First-principles data

Task: estimate the r2SCAN+D3(BJ) result for FrK4Br5 (Immm).
Answer: cell volume per atom 38.5 Å3/atom

Task: estimate the DFT-PBEsol result for HfCuGe (P4/nmm, No. 129).
Answer: theoretical bandgap energy 0.00 eV

Task: estimate the DFT-r2SCAN result for A15 V3Au (Pm-3n, No. 223) (+1.2% (001) biaxial strain) (remark: without LO-TO splitting).
Answer: highest Γ-point phonon frequency 245 cm^-1

Task: estimate the DFT-r2SCAN result for Li5H4F (C2/m, No. 12).
Answer: ρ 1.190 g/cm³, mean nearest-neighbour distance 1.994 Å, a-axis lattice constant 9.413 Å, cell parameter along the b axis 2.831 Å, c lattice constant 6.951 Å and lattice angle β of the conventional cell 119.6 degrees

Task: estimate the PET-OMAD-S+D3(BJ) (machine-learned potential) result for ordered InP0.8Sb0.2 (Cm, No. 8) ([100] axis strained uniaxially by +3%).
Answer: cell volume per atom 26.5 Å3/atom

Q: What does DFT-r2SCAN give for Pt2RhAuZn2 (I4/mmm, No. 139)?
A: The ρ is 15.53 g/cm³, the mean nearest-neighbour distance is 2.639 Å, the a-axis lattice constant is 4.086 Å, the c lattice constant is 21.02 Å, the average distance d_avg from Pt to the 12 nearest atoms is 2.752 Å and the average distance d_avg from Rh to the 12 nearest atoms is 2.773 Å.

Q: What does optPBE-vdW give for Sc2InN3 (P2/m, No. 10)?
A: The cell volume per atom is 12.1 Å3/atom.

Q: What does DFT-PBEsol give for ordered Mg0.25Cd0.5Hg0.25Te (P-42m, No. 111)?
A: The cell volume per atom is 34.0 Å3/atom.

Task: estimate the QSGW result for MgCN2 (magnesium carbodiimide) (R-3m, No. 166) ([0001] axis strained uniaxially by -1%).
Answer: theoretical lowest direct bandgap 7.397 eV

Q: What does DFT-r2SCAN give for V2Al3 (C2/m, No. 12)?
A: The intrinsic resistivity at 300 K is 16.2 μΩ·cm.

Task: estimate the DFT-PBEsol result for InAlP2 (P-4m2) (+1.5% biaxial strain in the (100) plane).
Answer: cell volume per atom 23.2 Å3/atom

Task: estimate the SOGGA result for α-lithium boronitride (pressure: 15 GPa) (remark: without LO-TO splitting).
Answer: highest Γ-point phonon frequency 1798 cm^-1

Task: estimate the DFT-PBEsol result for ZrHf2NbN4 (P4/mmm).
Answer: stiffness matrix element C33 616.2 GPa, stiffness matrix element C44 115.6 GPa, ν (Hill average) 0.261, polycrystalline longitudinal elastic wave velocity v_l 6.791 km/s, transverse wave speed c_T in a polycrystalline solid 3.863 km/s and Debye temperature from elastic constants 569.9 K

As measured, unstrained BeO (P42/mnm) has a volume of 6.97 Å³/atom (diffraction).
Task: estimate the DFT-r2SCAN result for BeO (beryllium monoxide) (P4_2/mnm, No. 136) (-2% (110) biaxial strain).
Answer: cell volume per atom 6.9 Å3/atom

Task: estimate the optPBE-vdW result for In4AsBi3 (R3m, No. 160).
Answer: DOS near E_F (about ±0.2 eV) 0.137 states/eV per atom

Q: What does SCAN+rVV10 give for Pb3HgSe3Te (R3m, No. 160)?
A: The theoretical bandgap energy is 0.36 eV.